* rhombohedral NbO2 (R-3m, no. 166): PBE+D3(BJ) volume 11.8 Å³ per atom [measured: NbO2 (I41/a): volume = 11.69 Å³/atom (diffraction)]
* Na2Mn2AsSb (P4mm), +2.4% uniaxial strain along [110]: GGA-PBE largest spin moment on one atom 3.415 μB
* monoclinic Al6Se5S (Cm, no. 8): LDA theoretical band gap 1.10 eV
* cubic Ni2AgSn (Fm-3m, no. 225), +1.5% uniaxial deformation along [111]: MS2 density of states within about 0.2 eV of the Fermi level 0.529 states/eV per atom, mean Fermi velocity 6.609 10⁵ m/s